- MgGeO3 (P4mm): r2SCAN theoretical Eg 2.21 eV [experimental value: MgGeO3 (Pbca): optical gap = 5.68 eV (polycrystal, 295 K, diffuse reflectance)]
- GaSbO4 (C2/m): HSE06 theoretical Eg 3.22 eV
- Zr3Sb4 (I4/mmm): vdW-DF2 near-Fermi-level density of states (DOS, window half-width ≈ 0.2 eV) 0.499 states/eV per atom
- Al2SeSCl2 (Pm), -2.4% [010] uniaxial strain: r2SCAN+D3(BJ) volume per atom 24.0 Å³ per atom